Calculations on Ti4VCN4 in #71 with MACE-MPA-0 (machine-learned potential) yield a G_VRH of 187.6 GPa, an E_VRH of 458.7 GPa, a Poisson's ratio ν_H in the Hill approximation of 0.223, a polycrystalline longitudinal elastic wave velocity v_l of 9.808 km/s, a speed of sound (shear waves, polycrystal) of 5.858 km/s and a θ_D from elastic constants of 913.6 K.
Calculations on Zr3Si3N8 in #146 with MACE-MPA-0 (machine-learned potential) yield a G_VRH of 65.49 GPa, an E_VRH of 167.9 GPa, a C11 of 216.1 GPa, a C12 of 79.88 GPa, a C13 of 76.07 GPa and a C33 of 260.7 GPa.
With PET-OMat-S+D3(BJ) (machine-learned potential), we obtain for α-cristobalite-like CO2 a G_VRH of 146.1 GPa, an E_VRH of 319.8 GPa, a C11 of 353.2 GPa, a C12 of 29.88 GPa, a C13 of 48.90 GPa and a C33 of 236.1 GPa. Measurements on CO2 (solid, Pa-3) find a Young's modulus of 13.12 GPa (80 K).
With PET-OMat-S (machine-learned potential), we obtain for Cs4RhAgC4 in #164 a G_VRH of 8.94 GPa, an E_VRH of 24.19 GPa, a C11 of 28.31 GPa, a C12 of 19.04 GPa, a C13 of 5.42 GPa and a C33 of 181.1 GPa.
With PET-OMat-S (machine-learned potential), we obtain for cubic perovskite PbSnO3 a G_VRH of 79.09 GPa, an E_VRH of 200.6 GPa, a C11 of 258.9 GPa, a C12 of 86.76 GPa and a C44 of 74.74 GPa.
Calculations on ZrSi5C6 in #156 with SevenNet-0 (machine-learned potential) yield a G_VRH of 72.11 GPa, an E_VRH of 193.3 GPa, a C11 of 351.2 GPa, a C12 of 138.7 GPa, a C13 of 110.7 GPa and a C33 of 390.9 GPa.
With GFN1-xTB (tight binding), we obtain for In3GaAlN5 in #160 a G_VRH of 35.06 GPa, an E_VRH of 92.30 GPa, a C11 of 130.5 GPa, a C12 of 59.02 GPa, a C13 of 56.93 GPa and a C33 of 147.2 GPa.
With r2SCAN, we obtain for Cu2InAlO4 in P-3m1 a G_VRH of 52.22 GPa, an E_VRH of 141.1 GPa, a C11 of 211.2 GPa, a C12 of 91.81 GPa and a C13 of 110.0 GPa.
With MACE-MPA-0 (machine-learned potential), we obtain for MoOs2Al in #225 a G_VRH of 89.50 GPa, an E_VRH of 248.1 GPa, a C11 of 437.1 GPa, a C12 of 326.8 GPa, a C44 of 123.8 GPa and a Poisson's ratio ν_H in the Hill approximation of 0.386.
Calculations on wolframite-type ScTaO4 in #13 with PBEsol yield a G_VRH of 74.31 GPa, an E_VRH of 196.5 GPa, a Poisson's ratio ν_H in the Hill approximation of 0.322, a polycrystalline longitudinal elastic wave velocity v_l of 6.380 km/s and a speed of sound (shear waves, polycrystal) of 3.270 km/s.
Calculations on Cd3BeZnSeTe4 in #21 with PET-OMat-S (machine-learned potential) yield a G_VRH of 18.81 GPa, an E_VRH of 49.04 GPa, a Poisson's ratio ν_H in the Hill approximation of 0.304, a polycrystalline longitudinal elastic wave velocity v_l of 3.506 km/s, a speed of sound (shear waves, polycrystal) of 1.862 km/s and a θ_D from elastic constants of 198.0 K.
With PBE, we obtain for Al2O3 in R-3 a G_VRH of 124.4 GPa, an E_VRH of 305.7 GPa, a C11 of 438.5 GPa, a C12 of 122.3 GPa and a C13 of 67.10 GPa. Experiment gives Al2O3 (corundum, R-3c) a Young's modulus of 380 GPa (synthetic). Experiment gives Al2O3 (phase not stated) a shear modulus of 162 GPa.
Calculations on NaCrS2 in #164 with PBEsol yield a G_VRH of 38.46 GPa, an E_VRH of 96.50 GPa, a C11 of 133.0 GPa, a C12 of 42.70 GPa, a C13 of 33.01 GPa and a C33 of 110.2 GPa.
Calculations on ScGa2AlN4 in #156 with PET-OMAD-S (machine-learned potential) yield a G_VRH of 78.26 GPa, an E_VRH of 203.9 GPa, a C11 of 291.6 GPa, a C12 of 121.5 GPa, a C13 of 105.4 GPa and a C33 of 302.3 GPa.
With PET-OMat-S (machine-learned potential), we obtain for TaNbAsN in #7 a G_VRH of 45.95 GPa and an E_VRH of 123.3 GPa.
Calculations on Sc3GaN4 in P4/mmm with PET-OMat-S (machine-learned potential) yield a G_VRH of 135.3 GPa, an E_VRH of 327.9 GPa, a C11 of 386.7 GPa, a C12 of 57.03 GPa, a C13 of 121.9 GPa and a C33 of 334.0 GPa.
Calculations on rutile MgF2 (on the lattice of CoF2) with PBEsol yield a G_VRH of 48.54 GPa, an E_VRH of 122.5 GPa, a C11 of 121.0 GPa, a C12 of 76.34 GPa and a C13 of 52.43 GPa. When unstrained MgF2 (P42/mnm) is measured, the shear modulus is 53.9 GPa, the Young's modulus is 140 GPa (single crystal), the C11 is 138 GPa (single crystal) and the C13 is 63.5 GPa (298 K, ultrasonic pulse superposition). When unstrained MgF2 (tetragonal, P42/mnm) is measured, the C12 is 87 GPa (single crystal, 298 K).
Calculations on PtCo4Al7 in #47 with SevenNet-l3i5 (machine-learned potential) yield a G_VRH of 64.43 GPa and an E_VRH of 167.6 GPa.
With PET-OMat-S (machine-learned potential), we obtain for ordered In0.25Sc0.75N in #123 a G_VRH of 124.7 GPa, an E_VRH of 304.6 GPa, a C11 of 376.9 GPa, a C12 of 68.18 GPa, a C13 of 112.4 GPa and a C33 of 302.2 GPa.
With PET-OMat-S (machine-learned potential), we obtain for FeNi3CuAl3 in P4mm a G_VRH of 68.61 GPa, an E_VRH of 180.9 GPa, a C11 of 198.9 GPa, a C12 of 163.3 GPa, a C13 of 133.4 GPa and a C33 of 235.5 GPa.
Calculations on InGa2B2As5 in #119 with PET-MAD-S 1.6 (machine-learned potential) yield a G_VRH of 52.81 GPa, an E_VRH of 130.5 GPa, a C11 of 153.3 GPa, a C12 of 33.96 GPa, a C13 of 53.31 GPa and a C33 of 153.6 GPa.
Calculations on ordered Mg0.5Zn0.5O in #26 with WC yield a G_VRH of 39.09 GPa, an E_VRH of 107.1 GPa, a Poisson's ratio ν_H in the Hill approximation of 0.370, a polycrystalline longitudinal elastic wave velocity v_l of 6.693 km/s and a speed of sound (shear waves, polycrystal) of 3.043 km/s.
With MACE-MPA-0 (machine-learned potential), we obtain for ordered MgS0.5Te0.5 in #160 a G_VRH of 15.64 GPa, an E_VRH of 42.19 GPa, a C11 of 71.86 GPa, a C12 of 34.79 GPa, a C13 of 32.37 GPa and a C33 of 74.67 GPa.
With MACE-MPA-0 (machine-learned potential), we obtain for B3Al3P5As in Pmm2 a G_VRH of 40.81 GPa, an E_VRH of 104.5 GPa, a Poisson's ratio ν_H in the Hill approximation of 0.281, a H_V (empirical estimate) of 6.163 GPa, a polycrystalline longitudinal elastic wave velocity v_l of 6.754 km/s and a speed of sound (shear waves, polycrystal) of 3.731 km/s.
With r2SCAN+D3(BJ), we obtain for rock-salt SrO in Fm-3m a G_VRH of 61.93 GPa, an E_VRH of 153.0 GPa, a C11 of 194.0 GPa, a C12 of 47.57 GPa and a C44 of 55.35 GPa. Experiment gives it a shear modulus of 58.7 GPa, a Young's modulus of 142.3 GPa (300 K, Hill average of single-crystal elastic constants), a C11 of 160.1 GPa (rock salt, single crystal), a C12 of 45 GPa (NaCl type, single crystal, 298 K, adiabatic) and a C44 of 56 GPa (NaCl type, single crystal, 298 K, adiabatic).
With MACE-MPA-0 (machine-learned potential), we obtain for HgZn2Se3 in #71 a G_VRH of 22.63 GPa and an E_VRH of 60.29 GPa.
With PET-OMat-S (machine-learned potential), we obtain for AgInSn in #8 a G_VRH of 10.55 GPa, an E_VRH of 29.39 GPa, a Poisson's ratio ν_H in the Hill approximation of 0.392, a polycrystalline longitudinal elastic wave velocity v_l of 2.838 km/s, a speed of sound (shear waves, polycrystal) of 1.195 km/s and a θ_D from elastic constants of 136.6 K.
With EAM (force field), we obtain for Co2Ni in #8 a G_VRH of 50.05 GPa, an E_VRH of 138.1 GPa, a Poisson's ratio ν_H in the Hill approximation of 0.380, a polycrystalline longitudinal elastic wave velocity v_l of 5.498 km/s, a speed of sound (shear waves, polycrystal) of 2.423 km/s and a θ_D from elastic constants of 361.1 K.
Calculations on Ga5AlAs5Sb in #156 with MACE-MPA-0 (machine-learned potential) yield a G_VRH of 29.76 GPa, an E_VRH of 77.00 GPa, a C11 of 102.6 GPa, a C12 of 46.17 GPa, a C13 of 32.58 GPa and a C33 of 132.2 GPa.
With LDA, we obtain for YAlN2 in #166 a G_VRH of 103.8 GPa, an E_VRH of 266.3 GPa, a C11 of 358.1 GPa, a C12 of 140.6 GPa and a C13 of 100.6 GPa.
With PET-MAD-S 1.6 (machine-learned potential), we obtain for GaAlSe3 in #12 a G_VRH of 33.15 GPa, an E_VRH of 84.85 GPa, a Poisson's ratio ν_H in the Hill approximation of 0.280, a polycrystalline longitudinal elastic wave velocity v_l of 4.687 km/s, a speed of sound (shear waves, polycrystal) of 2.592 km/s and a θ_D from elastic constants of 304.8 K.
Calculations on Li4PCl in R-3m with PBEsol yield a G_VRH of 18.50 GPa, an E_VRH of 44.15 GPa, a C11 of 68.67 GPa, a C12 of 12.52 GPa and a C13 of 7.33 GPa.